SevenNet-l3i5 (machine-learned potential) gives ordered LaSi0.5Ge0.5 (Pmn21) an atomic volume of 27 Å³/atom.
MACE-MPA-0 (machine-learned potential) gives In2AlAs2Sb (P3m1) ((0001)-plane biaxial strain: -0.8%) a min. optical phonon freq. at Γ (imag. as negative) of 31.44 cm-1.
Stillinger-Weber (force field) gives CdHgSTe (R3m) ((0001)-plane biaxial strain: -1.5%) a min. optical phonon freq. at Γ (imag. as negative) of 55.84 cm-1.
PBE gives Ba2ZrNbO6 (P4/mmm) (P4mm before relaxation) an average DOS within approximately ±0.2 eV of the Fermi level of 0.234 states/eV per atom and a total energy with respect to the P4/mmm structure of 0.00 meV per atom.
PBE predicts that cubic SrHfO3 (Pm-3m) (at 6 GPa) (remark: doubtful) has a hole effective mass (harmonic mean over directions) of 1.226 m0.
PBEsol predicts that Pt3Zn3Sn2 (P-6m2) ((0001)-plane biaxial strain: +1.5%) has an atomic volume of 17 Å³/atom.
LDA gives HfSiO4 (F-43m) an atomic volume of 23 Å³/atom. Measurements on HfSiO4 (I41/amd) find a volume of 10.73 Å³/atom (diffraction).
PET-MAD-S 1.6 (machine-learned potential) gives a 2D form of germanium selenide (GeSe) a min. optical phonon freq. at Γ (imag. as negative) of 191.4 cm-1.
r²SCAN gives cubic cesium hexabromostannate (remark: without LO-TO splitting) an ω_max(Γ) of 207 cm-1. Experiment gives it a highest zone-centre phonon of 222 cm⁻¹ (298 K, nu3 (t1u) mode).
PBE+D3(BJ) gives Hf3SSe5 (P3m1) (1 GPa) a lattice parameter along the a axis of 3.676 Å, a lattice parameter c of 17.78 Å, a ρ of 7.677 g/cm³, a ⟨dNN⟩ of 2.630 Å, a min. Se–1NN distance of 2.654 Å and a maximum first-shell Se–neighbour separation r_max of 2.669 Å.
PBE+U predicts that NaNiSiO4 (P212121) has a lattice parameter along the a axis of 7.226 Å, a lattice parameter b of 7.340 Å and a lattice parameter c of 7.519 Å.
r²SCAN gives BaGa2H2 (P-3m1) (+1.5% uniaxial deformation along [0001]) a lattice parameter along the a axis of 4.504 Å, a lattice parameter c of 5.031 Å, a ρ of 5.237 g/cm³, a ⟨dNN⟩ of 1.879 Å, a min. Ba–1NN distance of 2.688 Å and a maximum first-shell Ba–neighbour separation r_max of 2.688 Å. In the lab, unstrained BaGa2H2 (P-3m1) shows a = 4.529, c = 4.899 Å (diffraction).
PBEsol gives rock salt calcium selenide (Fm-3m) a computed minimum direct band gap of 2.842 eV. Experimentally, it has a smallest direct gap of 4.9 eV.
PBEsol gives a 2D form of phosphorus (P) (+0.8% uniaxial strain along the shortest lattice vector) a computed band gap Eg of 0.7 eV.
PBE predicts that CeNi4Cd (F-43m) has an atomic volume of 15 Å³/atom. Measurements on CeNi4Cd (F-43m) find a volume of 14.72 Å³/atom (diffraction).
PBE predicts that La2ScAlO6 (I4/m) (+3% biaxial strain in (001), no Poisson relaxation) has an E_strain of 22.68 meV per atom and an average of the two in-plane principal stresses (tension taken as positive) of 9.114 GPa.